DFT results

Q: What does r2SCAN give for stannite copper iron tin sulphide?
A: The enthalpy of formation is -0.48 eV atom⁻¹.
As measured, Cu2FeSnS4 (I-42m) has a formation enthalpy of -417.3 kJ/mol (298.15 K, calorimetry of reaction from binary sulfides).

Q: What does r2SCAN give for Cs2Pa3PuO12 (R-3m)?
A: The enthalpy of formation is -3.19 eV atom⁻¹.